Computed values

According to Stillinger-Weber (force field), CdSeTe4Zn4 [R3m] (-1.2% (10-10) biaxial strain) has an average volume per atom of 28 A^3/atom.
According to r2SCAN meta-GGA, Ag2HgSe2SiTe2 [Fmm2] has an average volume per atom of 29 A^3/atom.
At the r2SCAN+D4 level, Ba4SeTe3 [Pmmm] shows an average volume per atom of 42 A^3/atom.
At the DFT (PBEsol) level, MgMo4AlC2 [P-6m2] shows an average volume per atom of 14 A^3/atom.
According to SevenNet-l3i5 (machine-learned potential), HfSi4Ti2W [Pmm2] has an average volume per atom of 16 A^3/atom.
At the DFT-LDA level, Al3CuNiPt [P3m1] (+2.4% strain applied along the [1-100] axis) shows an average volume per atom of 13 A^3/atom.
According to PET-MAD-S 1.6 (machine-learned potential), In4AlP5 [Imm2] has an average volume per atom of 25 A^3/atom.
According to DFT (PBEsol), Ag2GaAlSe4 [I-42m] has an average volume per atom of 24 A^3/atom.
At the rVV10 level, CdI2-type zirconium ditelluride (+1.5% strain applied along the [1-100] axis) shows an average volume per atom of 32 A^3/atom.
According to PET-MAD-S 1.6 (machine-learned potential), Ca3YAu4Li4 [Cm] has an average volume per atom of 22 A^3/atom.
At the optB88-vdW level, GaH4InK2 [Amm2] shows an average volume per atom of 20 A^3/atom.
According to DFT (PBEsol), ClCsF6 [R-3m] (remark: doubtful: two programs disagree under PBEsol) has an average volume per atom of 18 A^3/atom.
At the DFT-LDA level, CaGeMg [P63/mmc] shows an average volume per atom of 22 A^3/atom.
According to r2SCAN+rVV10, Hf2SSe5Zr [P3m1] (-1% strain applied along the [11-20] axis) has an average volume per atom of 25 A^3/atom.
At the HSE06 hybrid DFT level, AlIn2N5Sc2 [R3m] shows an average volume per atom of 11 A^3/atom.
In the lab, MoGe2 (Pnma) shows a volume of 15.65 Å³/atom (diffraction). At the rVV10 level, tetragonal molybdenum digermanide shows an average volume per atom of 16 A^3/atom.
According to PET-OMAD-S (machine-learned potential), Cu3IrMg6Rh2 [C2/m] (at 12 GPa) has an average volume per atom of 13 A^3/atom.
At the HISS level, SnW [I4/mmm] shows an average volume per atom of 20 A^3/atom.
According to r2SCAN+rVV10, BiLu2O8Ta [C2] has an average volume per atom of 12 A^3/atom.
At the DFT-LDA level, GeMgS3 [R-3] shows an average volume per atom of 18 A^3/atom.
According to PET-OMAD-S (machine-learned potential), Br2Cl4Cs2Ti [C2/m] has an average volume per atom of 30 A^3/atom.
At the GAM level, As2Li2MgZn [P-4m2] shows an average volume per atom of 20 A^3/atom.
As measured, unstrained HgO (Pnma) has a volume of 16.07 Å³/atom (diffraction). At the DFT-LDA level, montroydite (mercuric oxide) [Pnma] (+2% (001) biaxial strain) shows an average volume per atom of 16 A^3/atom.
According to r2SCAN meta-GGA, RbKMgO2 [I4mm] has an average volume per atom of 22 A^3/atom.